First-principles data

Crystal; Symmetry; System; Functional; Cell volume per atom [Å3/atom]; experiment
chalcopyrite ZnGeP2; -; (001) plane strained biaxially by -0.5%; AM05; 19.8; unstrained ZnGeP2 (I-42d): volume = 20.05 Å³/atom (diffraction)
MoB3; R-3m; -; r2SCAN+SOC; 9.1; -
ordered ZrSi0.5Ge0.5; Pmn21; -; DFT (PBEsol); 17.8; -
BaMg2AuAg; Fmm2; -; SCAN+rVV10; 24.9; -
BaMgSe2; Cmcm; -; r2SCAN meta-GGA; 29.8; -
AgIr7; P4/mmm; -0.5% biaxial strain in the (110) plane; HSE12s+SOC; 14.3; -
Mg5SSeTe3; R3m; ε_[0001] = -1.6%, uniaxial; DFT-LDA; 29.1; -
brownmillerite Sr2In2O5; Ima2; (100) plane strained biaxially by -2.4%; r2SCAN meta-GGA; 15.2; unstrained Sr2In2O5 (Ima2): volume = 15.46 Å³/atom (diffraction)